| formula | symmetry | case | functional | remark | result | experiment |
|---|---|---|---|---|---|---|
| SrIn2SnO6 | #148 | +1% biaxial strain in the (0001) plane | HSE06 | - | effective mass of electrons 0.34 m_0 | - |
| TiCrPd4 | #12 | - | r2SCAN+SOC | not the ground state | net magnetization 0.50 μ_B/atom | - |
| CaMgCu2Sb2 | #164 | - | optPBE-vdW | - | density of states within about 0.2 eV of the Fermi energy 0.092 states/eV per atom | - |
| Y2LuScS6 | C2/m | - | r2SCAN | doubtful: it includes the strain energy of another functional's geometry | enthalpy of formation -2.34 eV/atom | - |
| Ti2FeCo | #123 | on the lattice of Ti2FeIr | r2SCAN+SOC | doubtful | net magnetization 0.25 μ_B/atom | - |
| CrRhGa | P3m1 | - | PBEsol | doubtful | elastic modulus C13 116.5 GPa; elastic modulus C33 306.7 GPa; elastic modulus C44 59.05 GPa; maximum local spin moment 2.325 μB; ν_H 0.334; polycrystalline P-wave velocity 5.378 km s⁻¹ | - |
| TaVSi3C5 | Cm | - | SevenNet-l3i5 (machine-learned potential) | - | G_VRH 60.29 GPa; Young's modulus (Voigt–Reuss–Hill average) 163.4 GPa; ν_H 0.355; polycrystalline P-wave velocity 6.994 km s⁻¹; polycrystalline transverse sound velocity 3.313 km s⁻¹; Debye temperature derived from elastic moduli 493.5 K | - |
| KH2PO3S | #8 | +3% biaxial strain in the (001) plane | HSE06@PBE | - | calculated smallest valence-to-conduction band gap at the same k-point 5.854 eV | - |
| Hf4O4TeS3 | #107 | - | SevenNet-0+D3(BJ) (machine-learned potential) | - | K_0 60 GPa | - |
| KCdN3O6 | #146 | - | r2SCAN | - | G_VRH 13.01 GPa; Young's modulus (Voigt–Reuss–Hill average) 34.82 GPa; elastic modulus C11 52.17 GPa; elastic modulus C12 27.86 GPa; elastic modulus C13 29.44 GPa | - |
| CaSr2PdO5 | #71 | - | r2SCAN | - | density 5.133 g cm⁻³; average nearest-neighbor distance ⟨d_NN⟩ 2.185 Å; lattice parameter along the a axis 3.851 Å; lattice parameter b 5.750 Å; c-axis lattice parameter 11.74 Å; average distance from the Ca site to its 10 nearest neighbors 2.817 Å | - |
| CaAgF4 | #140 | - | SevenNet-l3i5 (machine-learned potential) | - | K_0 68 GPa | - |
| TiHfTaSe6 | P3m1 | - | r2SCAN+rVV10 | - | elastic modulus C33 41.97 GPa; elastic modulus C44 13.60 GPa; ν_H 0.216 | - |
| Ge2Se3 | Pnma | on the lattice of Ge2S3 | rev-vdW-DF2 | - | density of states within about 0.4 eV of the Fermi energy 0.271 states/eV per atom | - |
| YPd5Se | #123 | - | LDA | - | density of states within about 0.2 eV of the Fermi energy 0.480 states/eV per atom | - |
| SrS3 | Aea2 | -1.2% biaxial strain in the (001) plane | vdW-DF3-opt1 | - | calculated electronic band gap 1.07 eV | - |
| FePdNi | #38 | - | PBEsol | - | net magnetization 1.27 μ_B/atom | - |
| Zr5Zn2C3 | #166 | - | PBEsol | - | density of states within about 0.2 eV of the Fermi energy 0.616 states/eV per atom | - |
| YZn2Al | P63/mmc | - | r2SCAN | - | enthalpy of formation -0.42 eV/atom | - |
| Ta2SnS2Se4 | P3m1 | - | LDA | - | volume 21.7 Å³/atom | - |
| Pd5P | #12 | - | MACE-MPA-0 (machine-learned potential) | - | enthalpy of formation -0.33 eV/atom | - |
| Fe | #166 | - | r2SCAN | - | volume 9.9 Å³/atom | Fe (Im-3m): volume = 11.76 Å³/atom (298 K, diffraction) |
| W2Ta3C5 | R-3m | - | PET-OMAD-S (machine-learned potential) | - | elastic modulus C44 194.6 GPa; ν_H 0.307; polycrystalline P-wave velocity 5.878 km s⁻¹; polycrystalline transverse sound velocity 3.104 km s⁻¹; Debye temperature derived from elastic moduli 469.3 K | - |
| Sn3Pb3C4Ge2 | #25 | -1% uniaxial strain along [100] | PBEsol | - | density of states within about 0.4 eV of the Fermi energy 0.189 states/eV per atom; ΔE vs. the undeformed cell 0.888 meV atom⁻¹; axial stress under uniaxial loading (tensile positive) -1.172 GPa | - |
| C2As4O4Se3 | #15 | - | optPBE-vdW | doubtful: it includes the strain energy of another functional's geometry | enthalpy of formation -0.15 eV/atom | - |
| NaLaPb2O6 | P4/mmm | - | MACE-MPA-0 (machine-learned potential) | - | G_VRH 49.92 GPa; Young's modulus (Voigt–Reuss–Hill average) 131.5 GPa; elastic modulus C11 218.0 GPa; elastic modulus C12 61.27 GPa; elastic modulus C13 75.65 GPa; elastic modulus C33 218.3 GPa | - |
| In5N3As2 | C2 | - | r2SCAN+D3(BJ)-ATM+SOC | - | volume 19.6 Å³/atom | - |
| NiPd7B4 | Cm | - | PBEsol | - | calculated electronic band gap 0.00 eV | - |
| V5Se4 | I4/m | +1.5% biaxial strain in the (001) plane | r2SCAN | - | (001) out-of-plane strain -1.019 % | - |
| YCu3P2 | P-3m1 | - | PET-OMat-S (machine-learned potential) | - | elastic modulus C11 207.8 GPa; elastic modulus C12 95.58 GPa; elastic modulus C13 70.14 GPa; elastic modulus C33 147.4 GPa; elastic modulus C44 18.86 GPa | - |
| trirutile MgBi2O6 | - | - | r2SCAN | doubtful: the gap is so narrow that the bands may be crossed or inverted | calculated electronic band gap 0.04 eV | band gap = 1.8 eV (powder, optical band gap) |
| CrRuP | Pnma | at 2.5 GPa | LMBJ | - | net magnetization 0.00 μ_B/atom | - |